First-principles data

formula	symmetry	case	functional	remark	result	experiment
AgAu2Pd4	C2	C2 configuration	SCAN+rVV10	doubtful: it includes the strain energy of another functional's geometry	energy relative to the ordered C2/c structure -0.946 meV per atom	-
RhTa	Pm-3m	-	LAK	-	volume per atom 16.6 Å³/atom	-
IrSe4Sn	P2/m	-	DFT-LDA	-	density of states N(E) averaged over approximately EF ± 0.2 eV 0.421 states/eV per atom	-
C6H6N4O2	P-1	+1% biaxial strain in the (100) plane	SevenNet-0+D3(BJ) (machine-learned potential)	-	volume per atom 9.4 Å³/atom	unstrained C6H6N4O2 (P-1): volume 9.31 Å³/atom (153 K, diffraction)
zinc(II) selenide	R3m	(0001) in-plane biaxial strain of +1%	r²SCAN	-	hole eff. mass (directional harmonic avg.) 0.327 m₀; total energy per atom referenced to zero strain 1.750 meV per atom; mean biaxial stress (tension positive) 1.301 GPa	unstrained ZnSe (zincblende, F-43m): hole mass 0.6 m_e (300 K)
CaLaTe4Y2	P2/m	ε_[001] = -0.8%, uniaxial	BEEF-vdW	-	density of states N(E) averaged over approximately EF ± 0.2 eV 0.600 states/eV per atom; total energy per atom referenced to zero strain 0.273 meV per atom; uniaxial stress (+ tensile, − compressive) -0.338 GPa	-
Y2Hf3ZrRh6	I4mm	-	r²SCAN	-	density ρ 10.73 g/cc; avg. NN distance rNN 2.800 Å; lattice constant a 4.597 Å; c lattice constant 20.82 Å; average distance from the Zr site to its 8 nearest neighbors 2.789 Å	-
In2AlAs2Sb	P-3m1	-	DFT-LDA	doubtful: it includes the strain energy of another functional's geometry	ΔEf -0.09 eV per atom	-
BrCINPPb2	Pm	-	r²SCAN	-	volume per atom 29.4 Å³/atom	-
AlCoNiTa	F-43m	-	HSE12s	-	calculated energy band gap 0.00 eV	-
Cu5Sn	R32	-	PET-OMat-S (machine-learned potential)	-	ΔEf 0.02 eV per atom	-
GaIn2Sb3	C2/c	-	BEEF-vdW	doubtful: it includes the strain energy of another functional's geometry	energy relative to the ordered Immm structure -1.369 meV per atom	-